- Al4Ta2Ti [I4/mmm, no. 139]: MS-B86bl atomic volume 17.1 Å³ per atom
- chalcopyrite GaLiSe2: r2SCAN meta-GGA atomic volume 23.3 Å³ per atom; vs experiment: GaLiSe2 (Pna21): volume = 22.98 Å³/atom (diffraction)
- Ag2Ga2Mg2S3Se3 [P1, no. 1]: r2SCAN+D3(BJ) atomic volume 23.2 Å³ per atom
- hexagonal-diamond Ge [P63/mmc], +1.5% uniaxial strain along [1-100]: rSCAN atomic volume 23.1 Å³ per atom; vs experiment: unstrained Ge (Fd-3m): volume = 22.63 Å³/atom (298 K, diffraction)
- LaOsSi3 [I4mm, no. 107], (001)-plane biaxial strain: -3%: r2SCAN meta-GGA atomic volume 17.6 Å³ per atom
- AlIn3Se6 [R3, no. 146]: GGA-PBEsol atomic volume 24.1 Å³ per atom
- CdS2Zn [P-4m2, no. 115]: r2SCAN meta-GGA atomic volume 22.3 Å³ per atom
- AlO4P [P2_1, no. 4], (001)-plane biaxial strain: +1.2%: HISS atomic volume 16.4 Å³ per atom; vs experiment: unstrained AlO4P (P3121): volume = 12.89 Å³/atom (diffraction)